Calculated properties

Q: What does MACE-MPA-0 (machine-learned potential) give for HfWO4 (P4/mmm)?
A: The bulk modulus B$_{0}$ is 276 GPa.

Q: What does PBE+D3 give for Li$_{2}$CdZnP$_{2}$ (No. 160) (ε_[1$\bar{1}$00] = -1.5%, uniaxial)?
A: The average electron effective mass is 0.10 m_e.

Task: estimate the PET-MAD-S 1.6 (machine-learned potential) result for ordered ZnS$_{0.6}$Se$_{0.4}$ (No. 8) (ε_[001] = +3%, uniaxial).
Answer: strain energy per atom 6.126 meV atom⁻¹ and tension-positive uniaxial stress 3.209 GPa

Task: estimate the DFT (PBEsol) result for SrCaTi$_{2}$O$_{6}$ (No. 121) (+3% shear deformation between [100] and [001]) (remark: without LO-TO splitting).
Answer: maximum zone-center phonon frequency (no LO-TO splitting) 817 cm^-1

Task: estimate the r2SCAN meta-GGA result for Pb$_{3}$HfNb$_{2}$O$_{9}$ (No. 65) ((001)-plane biaxial strain: +0.5%).
Answer: unit-cell parameter a 5.808 Å, b-axis lattice constant 17.37 Å, unit-cell parameter c 4.065 Å, ρ 9.151 g/cc, mean nearest-neighbor separation 2.199 Å and shortest center-to-vertex distance in the Nb coordination polyhedron 2.014 Å

Task: estimate the r2SCAN meta-GGA result for Au$_{2}$In (No. 139) (fixed Au$_{2}$Al cell).
Answer: lowest optical-branch frequency at the BZ center (negative for an imaginary mode) 125.2 cm^-1

Q: What does B3LYP give for RbOH (No. 11) ((001)-plane biaxial strain: -0.8%)?
A: The theoretical minimum direct band gap is 4.943 eV.

Q: What does TPSS give for zinc-blende BAs (+1.12% shear deformation between [001] and [110])?
A: The theoretical minimum direct band gap is 3.208 eV.
Measurements on unstrained BAs (zinc blende, F-43m) find a smallest direct gap of 4.12 eV (300 K, spectroscopic ellipsometry).

Q: What does RPBE give for NiCu$_{2}$Zn (No. 123) ((001)-plane biaxial strain: -1%)?
A: The density of states N(E) averaged over approximately E$_{F}$ ± 0.2 eV is 0.310 states/eV per atom, the average electron speed at the Fermi level is 5.813 10⁵ m/s, the strain energy per atom is 1.432 meV atom⁻¹ and the mean in-plane normal stress in the tension-positive convention is -1.737 GPa.

Q: What does LAK give for LaAs (No. 194) (input structure: wurtzite (B4))?
A: The energy relative to the rock-salt phase is 190.7 meV atom⁻¹.

Task: estimate the SevenNet-0 (machine-learned potential) result for ScAlN2 (Cm) (remark: doubtful: it relaxed to a cell whose proportions differ from the given one's by over 8%).
Answer: formation energy -1.52 eV per atom

Task: estimate the DFT (PBE) result for ordered GaSb$_{0.5}$As$_{0.5}$ (No. 156) ((0001)-plane biaxial strain: +1%).
Answer: unit-cell parameter a 4.281 Å, unit-cell parameter c 20.64 Å, ρ 5.112 g/cc, mean nearest-neighbor separation 2.566 Å, shortest center-to-vertex distance in the Sb coordination polyhedron 2.648 Å and maximum distance from Sb to its first-shell neighbors 2.700 Å